Simulation summary

Compound & Space group & System & Functional & Remark & net spin moment [Bohr magnetons per atom] & lab value \\
\hline
Ba2Sc2MnO6 & I4/mmm & - & rSCAN & - & 0.4 & - \\
Cr3MoAs4 & P2/m & - & rev-vdW-DF2 & - & 0.9 & - \\
PbMnI4 & R-3m & - & LDA+U & - & 0.8 & - \\
spinel HgCr2S4 & - & uniaxial strain ε = -3% along [110] & PBEsol & doubtful: the k-mesh, or the interpolation on it, may be too coarse & 0.9 & unstrained HgCr2S4 (Fd-3m): saturation moment per atom = 0.8571 μB (2 K, SQUID magnetometry) \\
TiWCN & P3m1 & - & rSCAN & - & 0.2 & - \\
Ca2CuCo2O5 & C2 & - & r2SCAN & - & 0.6 & - \\
MoReS4 & P-6m2 & - & r2SCAN & - & 0.1 & - \\
ThFe2 & Fd-3m & at a pressure of 9 GPa & PBEsol & - & 0.8 & - \\